Benchmark for SrP2 (P21/c)

Direct gap. Calculations give 0.77 eV with LDA, 1.28 eV with r2SCAN, 1.10 eV with sX-LDA, 1.70 eV with HSE06, 2.00 eV with GW (G0W0@r2SCAN), 0.80 eV with PBEsol and 0.84 eV with vdW-DF3-opt2. In the lab it is 1.5 eV (smallest direct gap, UV-vis spectroscopy).

Band gap. Calculations give 1.60 eV with DD-r2SCANH with spin-orbit coupling, 0.57 eV with PBEsol, 1.73 eV with G0W0 with spin-orbit coupling, 1.73 eV with GW (G0W0@r2SCAN), 0.97 eV with r2SCAN+rVV10, 0.87 eV with sX-LDA, 0.53 eV with LDA, 0.62 eV with vdW-DF3-opt2, 1.05 eV with r2SCAN and 1.44 eV with HSE06. Experiment gives 1.3 eV (UV-vis spectroscopy).